When AgIn2 (I4/mcm) is measured, the band gap is 0 eV (C16, a metal, no gap). When CuAl2-type AgIn2 is calculated with DFT-LDA, the theoretical VBM–CBM gap is 0.00 eV. In experiments on unstrained ZrN (Fm-3m), the band gap is 0 eV (a metal, no gap). When rock-salt zirconium nitride (biaxial ε∥ = -3%, (001) plane) is calculated with GGA-PBEsol, the theoretical VBM–CBM gap is 0.00 eV. When MoRuNiAl (No. 99) (lattice parameters set to TaRuNiAl values) is calculated with DFT-LDA, the theoretical VBM–CBM gap is 0.00 eV. Measurements on NaF (Fm-3m) find a band gap of 11.5 eV. We ran GW (G₀W₀@PBEsol) on B1 sodium fluoride and found that its theoretical VBM–CBM gap is 10.65 eV.